We ran DFT (PBE) on Cd2AgAuMg2 (P-6m2) and found that its formation energy is -0.22 eV atom⁻¹.
When CoMnAs2P2 (P2/m) (1:1 superlattice) is calculated with SCAN (remark: doubtful: it includes the strain energy of another functional's geometry), the formation energy is -0.31 eV atom⁻¹.
We ran DFT-LDA on Sr2TiSnO6 (P4/mmm) and found that its formation energy is -3.09 eV atom⁻¹.
We ran DFT (PBE) on PbSnSTe (P4/mmm) (remark: doubtful: it includes the strain energy of another functional's geometry) and found that its formation energy is -0.28 eV atom⁻¹.
When a 2D sheet of InS is calculated with MACE-MPA-0 (machine-learned potential) (remark: doubtful: it includes the strain energy of another functional's geometry), the formation energy is -0.54 eV atom⁻¹.
When PtPdGeSi (Pc) (2:2 superlattice) is calculated with DFT (r2SCAN), the formation energy is -0.52 eV atom⁻¹.
We ran DFT (PBEsol) on ordered ZnTe0.5S0.5 (Cm) and found that its formation energy is -0.54 eV atom⁻¹.
When BaSrCa2N2Cl2 (R3m) (2 + 2 superlattice) is calculated with PET-MAD-S 1.6+D3(BJ) (machine-learned potential), the formation energy is -1.80 eV atom⁻¹.
When Ni2Pt2Co2FeMn (Pmmm) (1:1 superlattice) is calculated with DFT (PBE), the formation energy is -0.15 eV atom⁻¹.
We ran WC on TiHfCN (C2/m) (1:1 superlattice) and found that its formation energy is -1.60 eV atom⁻¹.
We ran MACE-MPA-0 (machine-learned potential) on NiPtSi2 (Pmc21) and found that its formation energy is -0.58 eV atom⁻¹.
We ran MACE-MPA-0 (machine-learned potential) on Co3Ta (I4/mmm) and found that its formation energy is -0.13 eV atom⁻¹.
When a sheet of WO2 is calculated with DFT-LDA (remark: doubtful: it includes the strain energy of another functional's geometry), the formation energy is -2.28 eV atom⁻¹.
We ran SevenNet-0+D3(BJ) (machine-learned potential) on LiTaO3 (R-3c) and found that its formation energy is -2.78 eV atom⁻¹. When LiTaO3 (rhombohedral, R3c) is measured, the formation enthalpy is -1416 kJ/mol (powder, 298 K, oxide melt solution calorimetry with thermochemical cycle).
When CsAlF4 (I-4m2) is calculated with PET-MAD-S 1.6 (machine-learned potential), the formation energy is -3.55 eV atom⁻¹.
When CrZrCN (P3m1) is calculated with DFT (r2SCAN) (remark: doubtful: it includes the strain energy of another functional's geometry), the formation energy is -0.49 eV atom⁻¹.
When CoPd3SeSTe2 (P3m1) (1:1 superlattice) is calculated with DFT (PBE), the formation energy is -0.20 eV atom⁻¹.
We ran PET-MAD-S 1.6 (machine-learned potential) on ZrMoN2 (P-6m2) and found that its formation energy is -1.04 eV atom⁻¹.
We ran MACE-MPA-0+D3(BJ) (machine-learned potential) on NbTaSrLi2O7 (I4mm) (1:1 superlattice) and found that its formation energy is -2.91 eV atom⁻¹.
When a 2D sheet of BiSbSeTe2 is calculated with PBE+D3(BJ), the formation energy is -0.13 eV atom⁻¹.
When ordered Hf0.5Zr0.5STe0.5Se0.5 (Pm) (1:1 superlattice) is calculated with PBE+D3(BJ), the formation energy is -1.38 eV atom⁻¹.
We ran SevenNet-l3i5 (machine-learned potential) on ordered Ta0.5Nb0.5WMo (Aem2) (2:2 superlattice) and found that its formation energy is -0.11 eV atom⁻¹.
We ran PET-OMat-S (machine-learned potential) on HfCrN2 (P-3m1) and found that its formation energy is -0.93 eV atom⁻¹.
When Mo2P2O (R-3m) is calculated with DFT (PBEsol), the formation energy is -0.45 eV atom⁻¹.